Computed values

Ce2Ac2O7 (space group Fd-3m)
functional: r2SCAN
maximum phonon wavenumber: 630 1/cm
average phonon frequency ⟨ω⟩: 258 1/cm
Debye temperature from the mean lattice vibrational frequency: 495 K
largest frequency gap in the phonon band structure: 87 1/cm
zero-point vibrational energy: 48.0 meV atom⁻¹
specific heat at constant volume at 298 K: 0.278 J g⁻¹ K⁻¹

tetragonal CsRb₂SiF₇ (space group P4/mbm)
functional: r2SCAN
maximum phonon wavenumber: 786 1/cm
highest LO phonon frequency at Γ: 781 1/cm
average phonon frequency ⟨ω⟩: 270 1/cm
Debye temperature from the mean lattice vibrational frequency: 517 K
largest frequency gap in the phonon band structure: 151 1/cm
zero-point vibrational energy: 50.2 meV atom⁻¹

tetragonal K₅Ti₃F₁₄ (space group P4/mnc)
functional: r2SCAN+U
maximum phonon wavenumber: 592 1/cm

rhombohedral Ho₆WO₁₂ (space group R3̄)
functional: r2SCAN
maximum phonon wavenumber: 802 1/cm
average phonon frequency ⟨ω⟩: 329 1/cm
Debye temperature from the mean lattice vibrational frequency: 631 K
largest frequency gap in the phonon band structure: 99 1/cm
zero-point vibrational energy: 61.1 meV atom⁻¹
specific heat at constant volume at 298 K: 0.274 J g⁻¹ K⁻¹

Ti2ZnN (space group P63/mmc)
functional: r2SCAN
maximum phonon wavenumber: 624 1/cm
average phonon frequency ⟨ω⟩: 306 1/cm
Debye temperature from the mean lattice vibrational frequency: 587 K
largest frequency gap in the phonon band structure: 162 1/cm
zero-point vibrational energy: 56.9 meV atom⁻¹
specific heat at constant volume at 298 K: 0.463 J g⁻¹ K⁻¹

tetragonal EuZnSbF (space group P4/nmm)
functional: r2SCAN
remark: may be too low, without LO-TO splitting
maximum phonon wavenumber: 271 1/cm

rhombohedral Sr₂NF (space group R3̄m)
functional: r2SCAN
maximum phonon wavenumber: 482 1/cm
highest LO phonon frequency at Γ: 481 1/cm
average phonon frequency ⟨ω⟩: 196 1/cm
Debye temperature from the mean lattice vibrational frequency: 375 K
largest frequency gap in the phonon band structure: 0 1/cm
zero-point vibrational energy: 36.4 meV atom⁻¹

triclinic W₂OF₈ (space group P1)
functional: r2SCAN+U+rVV10
maximum phonon wavenumber: 974 1/cm
highest LO phonon frequency at Γ: 974 1/cm
average phonon frequency ⟨ω⟩: 316 1/cm
Debye temperature from the mean lattice vibrational frequency: 606 K
largest frequency gap in the phonon band structure: 142 1/cm
zero-point vibrational energy: 58.8 meV atom⁻¹

rhombohedral ordered Ga₀.₂₅Al₁.₇₅O₃ (space group R3̄)
functional: r2SCAN
maximum phonon wavenumber: 883 1/cm
highest LO phonon frequency at Γ: 883 1/cm
average phonon frequency ⟨ω⟩: 486 1/cm
Debye temperature from the mean lattice vibrational frequency: 932 K
largest frequency gap in the phonon band structure: 0 1/cm
zero-point vibrational energy: 90.4 meV atom⁻¹

monoclinic AuCrTe₄ (space group P2/m)
functional: r2SCAN+rVV10
remark: may be too low, without LO-TO splitting
maximum phonon wavenumber: 245 1/cm

monoclinic SiSeS (space group C2/m)
functional: r2SCAN+rVV10
maximum phonon wavenumber: 588 1/cm
highest LO phonon frequency at Γ: 584 1/cm

C15 NbCo₂
functional: r2SCAN
maximum phonon wavenumber: 366 1/cm
average phonon frequency ⟨ω⟩: 195 1/cm
Debye temperature from the mean lattice vibrational frequency: 375 K
largest frequency gap in the phonon band structure: 0 1/cm
zero-point vibrational energy: 36.3 meV atom⁻¹
specific heat at constant volume at 298 K: 0.327 J g⁻¹ K⁻¹
experimental value: Debye temperature 495 K (MgCu2 type, calorimetric, extrapolated to 0 K)

orthorhombic Ca₂MgPt₂ (space group Immm)
functional: r2SCAN
maximum phonon wavenumber: 322 1/cm
average phonon frequency ⟨ω⟩: 150 1/cm
Debye temperature from the mean lattice vibrational frequency: 287 K
largest frequency gap in the phonon band structure: 25 1/cm
zero-point vibrational energy: 27.9 meV atom⁻¹
specific heat at constant volume at 298 K: 0.239 J g⁻¹ K⁻¹

BaGe2 (space group Pnma)
functional: r2SCAN
maximum phonon wavenumber: 289 1/cm
average phonon frequency ⟨ω⟩: 118 1/cm
Debye temperature from the mean lattice vibrational frequency: 226 K
largest frequency gap in the phonon band structure: 66 1/cm
zero-point vibrational energy: 21.9 meV atom⁻¹
specific heat at constant volume at 298 K: 0.256 J g⁻¹ K⁻¹

tetragonal MgCoGaO₄ (space group P4₁22)
functional: r2SCAN+U
maximum phonon wavenumber: 761 1/cm
highest LO phonon frequency at Γ: 761 1/cm
average phonon frequency ⟨ω⟩: 434 1/cm
Debye temperature from the mean lattice vibrational frequency: 833 K
largest frequency gap in the phonon band structure: 12 1/cm
zero-point vibrational energy: 80.8 meV atom⁻¹

BaSr2CuF8 (space group P-1)
functional: r2SCAN
maximum phonon wavenumber: 527 1/cm
highest LO phonon frequency at Γ: 527 1/cm
average phonon frequency ⟨ω⟩: 218 1/cm
Debye temperature from the mean lattice vibrational frequency: 417 K
largest frequency gap in the phonon band structure: 22 1/cm
zero-point vibrational energy: 40.5 meV atom⁻¹

ReO3F (space group P2/c)
functional: r2SCAN+rVV10
maximum phonon wavenumber: 1065 1/cm
highest LO phonon frequency at Γ: 1065 1/cm
average phonon frequency ⟨ω⟩: 408 1/cm
Debye temperature from the mean lattice vibrational frequency: 783 K
largest frequency gap in the phonon band structure: 165 1/cm
zero-point vibrational energy: 75.9 meV atom⁻¹

rhombohedral La₂TeI₂ (space group R3̄m)
functional: r2SCAN+rVV10
remark: may be too low, without LO-TO splitting
maximum phonon wavenumber: 167 1/cm

rhombohedral Y₃In₃TiTe₈ (space group R3̄m)
functional: r2SCAN+rVV10
maximum phonon wavenumber: 222 1/cm
average phonon frequency ⟨ω⟩: 100 1/cm
Debye temperature from the mean lattice vibrational frequency: 193 K
largest frequency gap in the phonon band structure: 7 1/cm
zero-point vibrational energy: 18.7 meV atom⁻¹
specific heat at constant volume at 298 K: 0.218 J g⁻¹ K⁻¹

NaCl-type SnAs
functional: r2SCAN
maximum phonon wavenumber: 159 1/cm
average phonon frequency ⟨ω⟩: 109 1/cm
Debye temperature from the mean lattice vibrational frequency: 210 K
largest frequency gap in the phonon band structure: 0 1/cm
zero-point vibrational energy: 20.4 meV atom⁻¹
specific heat at constant volume at 298 K: 0.251 J g⁻¹ K⁻¹
experimental value: Debye temperature 204 K (single crystal, calorimetric, T^3 term of low-temperature specific heat)

hexagonal antiperovskite Ba₃BiN
functional: r2SCAN+rVV10
maximum phonon wavenumber: 447 1/cm
average phonon frequency ⟨ω⟩: 120 1/cm
Debye temperature from the mean lattice vibrational frequency: 230 K
largest frequency gap in the phonon band structure: 43 1/cm
zero-point vibrational energy: 22.3 meV atom⁻¹
specific heat at constant volume at 298 K: 0.188 J g⁻¹ K⁻¹

clinopyroxene ZnSiO₃ (space group C2/c)
functional: r2SCAN
maximum phonon wavenumber: 1125 1/cm
highest LO phonon frequency at Γ: 1125 1/cm
average phonon frequency ⟨ω⟩: 461 1/cm
Debye temperature from the mean lattice vibrational frequency: 885 K
largest frequency gap in the phonon band structure: 50 1/cm
zero-point vibrational energy: 85.7 meV atom⁻¹

monoclinic AgAsSe (space group P2₁)
functional: r2SCAN
remark: has imaginary modes; may be too low, without LO-TO splitting
maximum phonon wavenumber: 268 1/cm

orthorhombic K₂PtAs₂ (space group Cmcm)
functional: r2SCAN+rVV10
maximum phonon wavenumber: 291 1/cm
average phonon frequency ⟨ω⟩: 121 1/cm
Debye temperature from the mean lattice vibrational frequency: 232 K
largest frequency gap in the phonon band structure: 64 1/cm
zero-point vibrational energy: 22.5 meV atom⁻¹
specific heat at constant volume at 298 K: 0.284 J g⁻¹ K⁻¹